We ran r2SCAN on vacancy-ordered double perovskite potassium hexabromostannate(IV) (Fm-3m, #225) and found that its mean atomic volume is 33 Å3/atom.
When GaIn2Sb3 (P3m1, #156) (+3% biaxial strain parallel to (0001)) is calculated with PBEsol, the mean atomic volume is 34 Å3/atom.
We ran SevenNet-0 (machine-learned potential) on Ni3CoGe2Si2 (P4mm, #99) (+1.6% axial strain in the [001] direction) and found that its mean atomic volume is 12 Å3/atom.
In the lab, unstrained La2Si2O7 (P-1) shows a volume of 13.17 Å³/atom (diffraction). We ran PBEsol on lanthanum pyrosilicate (La2Si2O7) (P2_1/m, #11) (+1.5% biaxial strain parallel to (001)) and found that its mean atomic volume is 15 Å3/atom.
Experimentally, unstrained Y2O3 (Ia-3) has a volume of 15.07 Å³/atom (298 K, diffraction). When hexagonal yttrium sesquioxide (P-3m1, #164) (+2% biaxial strain parallel to (11-20)) is calculated with MACE-MPA-0 (machine-learned potential), the mean atomic volume is 14 Å3/atom.
When unstrained La7Ni3 (P63mc) is measured, the volume is 28.83 Å³/atom (diffraction). When La7Ni3 (P63mc) (+2% biaxial strain in the (10-10) plane) is calculated with MACE-MPA-0 (machine-learned potential), the mean atomic volume is 29 Å3/atom.
When In4Au (Ccce, #68) is calculated with LDA, the mean atomic volume is 24 Å3/atom.
When unstrained Ti (P63/mmc) is measured, the volume is 17.66 Å³/atom (diffraction). We ran PBE on α-titanium (+0.75% axial strain in the [0001] direction) and found that its mean atomic volume is 17 Å3/atom.
We ran PBE+D3(BJ) on InGa3Te4 (P3m1) (-1.6% biaxial strain in the (0001) plane) and found that its mean atomic volume is 30 Å3/atom.
When Ga2Tl2SeTe3 (Fmm2, #42) is calculated with PBEsol, the mean atomic volume is 29 Å3/atom.
Measurements on TaCl4 (C2/m) find a volume of 24.57 Å³/atom (diffraction). We ran PBEsol on TaCl4 (P4/mcc) and found that its mean atomic volume is 31 Å3/atom.
As measured, unstrained NbLa3O7 (Cmcm) has a volume of 15.01 Å³/atom (diffraction). When NbLa3O7 (Cmcm, #63) (-2.4% biaxial strain parallel to (001)) is calculated with PBEsol, the mean atomic volume is 14 Å3/atom.
In experiments on ZnSb (Pbca), the volume is 24.41 Å³/atom (diffraction). We ran r2SCAN on zinc monoantimonide (ZnSb) (P6/mmm, #191) and found that its mean atomic volume is 23 Å3/atom.
When niobium monophosphide (NbP) (I4_1md, #109) (-1.5% biaxial strain parallel to (110)) is calculated with SevenNet-0 (machine-learned potential), the mean atomic volume is 16 Å3/atom.
As measured, unstrained MgO (Fm-3m) has a volume of 9.44 Å³/atom (diffraction). When B4 magnesium monoxide (+2.4% axial strain in the [0001] direction) is calculated with PBE+D3(BJ), the mean atomic volume is 12 Å3/atom.
When Ag4SrAsSb (R3m, #160) (-2.4% axial strain in the [0001] direction) is calculated with PET-OMAD-S (machine-learned potential), the mean atomic volume is 21 Å3/atom.
We ran PBEsol on PtCo3Cu2 (Cmmm, #65) and found that its mean atomic volume is 12 Å3/atom.
We ran GFN1-xTB (tight binding) on WMo3S5Se3 (Cm) (+1.5% biaxial strain in the (100) plane) and found that its mean atomic volume is 19 Å3/atom.
Measurements on GaCuI4 (I-4) at ambient pressure find a volume of 35.91 Å³/atom (diffraction). We ran PET-OMAD-S+D3(BJ) (machine-learned potential) on GaCuI4 (P2/m, #10) (at 1.5 GPa) and found that its mean atomic volume is 26 Å3/atom.
When AlTiNbC (P6_3mc, #186) is calculated with PET-OMAD-S (machine-learned potential), the mean atomic volume is 14 Å3/atom.
We ran rev-vdW-DF2 on tetragonal strontium tungsten oxide (at 10 GPa) and found that its mean atomic volume is 13 Å3/atom.
We ran PBE on SnSiO4 (P21) and found that its mean atomic volume is 18 Å3/atom.
We ran r2SCAN on Al6PAs3Sb2 (P3m1, #156) and found that its mean atomic volume is 20 Å3/atom.
When Ga16Co3Gd4 (P4/mmm, #123) is calculated with PBE+U, the mean atomic volume is 18 Å3/atom.
When NiPt2Ru (P4/mmm, #123) (-1.2% axial strain in the [110] direction) is calculated with PBE, the mean atomic volume is 14 Å3/atom.
When ordered CdTe0.5S0.5 (P4/mmm, #123) is calculated with TPSS, the mean atomic volume is 25 Å3/atom.
We ran LDA on ordered Ge0.125Si0.875 (Pmm2, #25) and found that its mean atomic volume is 20 Å3/atom.
When Ag3In3GaSb (Pm) is calculated with PBE, the mean atomic volume is 24 Å3/atom.
When Cu5Ni (C2/m, #12) (-1.5% biaxial strain parallel to (001)) is calculated with EAM (force field), the mean atomic volume is 12 Å3/atom.
We ran LDA on MoNaSe3 (Pm-3m, #221) and found that its mean atomic volume is 24 Å3/atom.
We ran PBEsol on TaMo2 (I4/mmm) and found that its mean atomic volume is 16 Å3/atom.
When TiHf (Pmm2) is calculated with PET-MAD-S 1.6 (machine-learned potential), the mean atomic volume is 20 Å3/atom.